{"formula": "cubic Cs2KMoBr6", "sg": "Fm-3m", "xc": "r2SCAN+rVV10", "V/N [Å³/atom]": 36.0}
{"formula": "B4NP2As", "sg": "P3m1", "case": "at 10 GPa", "xc": "HSE06", "V/N [Å³/atom]": 10.2}
{"formula": "TiWMoCo", "sg": "Imm2", "xc": "r2SCAN+rVV10", "V/N [Å³/atom]": 14.6}
{"formula": "Ca2MgPt4Ge3", "sg": "P-4m2", "xc": "LDA", "V/N [Å³/atom]": 18.1}
{"formula": "LiTiPt2", "sg": "P4/mmm", "xc": "PBEsol", "V/N [Å³/atom]": 14.1}
{"formula": "cubic VSi", "sg": "P213", "xc": "r²SCAN", "V/N [Å³/atom]": 13.1}
{"formula": "hexagonal PdSe", "sg": "P63/mmc", "xc": "PBEsol", "V/N [Å³/atom]": 17.9, "experimental value": "PdSe (P42/mbc): volume 19.50 Å³/atom (153 K, diffraction)"}
{"formula": "tetragonal MgLa2Cu3Al4", "sg": "P-4m2", "xc": "r²SCAN", "V/N [Å³/atom]": 19.9}
{"formula": "orthorhombic Sc6FeAg2", "sg": "Amm2", "case": "+1.6% biaxial strain in the (010) plane", "xc": "MACE-MPA-0 (machine-learned potential)", "V/N [Å³/atom]": 21.1}
{"formula": "monoclinic ZrTaW2C4", "sg": "C2/m", "xc": "MACE-MPA-0 (machine-learned potential)", "V/N [Å³/atom]": 11.3}
{"formula": "tetragonal CaMnO2", "sg": "P4/mmm", "xc": "PBEsol", "remark": "not the ground state", "V/N [Å³/atom]": 11.6}
{"formula": "orthorhombic Ru3CuZn4", "sg": "Cmcm", "xc": "r²SCAN", "V/N [Å³/atom]": 13.2}
{"formula": "triclinic Zn5Te2SSe2", "sg": "P1", "case": "P1 order with 61% unlike pairs", "xc": "PBEsol", "V/N [Å³/atom]": 23.7}
{"formula": "cubic AuSb2", "sg": "Fm-3m", "xc": "r2SCAN+D4", "V/N [Å³/atom]": 26.3, "experimental value": "volume 24.57 Å³/atom (diffraction)"}
{"formula": "tetragonal Sc5Mn4Pd", "sg": "P4/mmm", "xc": "MACE-MPA-0 (machine-learned potential)", "V/N [Å³/atom]": 17.6}
{"formula": "tetragonal Ti2Si3C5", "sg": "I-4m2", "xc": "MACE-MPA-0 (machine-learned potential)", "V/N [Å³/atom]": 11.6}
{"formula": "rhombohedral RbNa2P", "sg": "R3m", "xc": "r²SCAN", "V/N [Å³/atom]": 32.5}
{"formula": "tetragonal Co2AuSn", "sg": "P4/mmm", "case": "+2% biaxial strain in the (100) plane", "xc": "PBEsol", "V/N [Å³/atom]": 14.3}
{"formula": "rhombohedral Ca2Ir3Pb", "sg": "R-3m", "xc": "PBEsol", "V/N [Å³/atom]": 19.3}
{"formula": "tetragonal CaPd2SiP", "sg": "I4mm", "case": "-0.5% uniaxial strain along [100]", "xc": "PET-OMat-S (machine-learned potential)", "V/N [Å³/atom]": 17.3}
{"formula": "cubic InN", "sg": "F-43m", "case": "at 10 GPa", "xc": "r²SCAN", "V/N [Å³/atom]": 14.7, "experimental value": "InN (P63mc) at ambient pressure: volume 15.39 Å³/atom (diffraction)"}
{"formula": "cubic W3Pb", "sg": "Pm-3n", "case": "+1.5% biaxial strain in the (111) plane", "xc": "PBEsol", "V/N [Å³/atom]": 17.3}
{"formula": "orthorhombic In4Al3Sb4As3", "sg": "Imm2", "xc": "PET-OMat-S (machine-learned potential)", "V/N [Å³/atom]": 30.8}
{"formula": "rhombohedral Sn2Si5C4Ge3", "sg": "R3m", "case": "at 1.5 GPa", "xc": "r2SCAN+rVV10", "V/N [Å³/atom]": 16.1}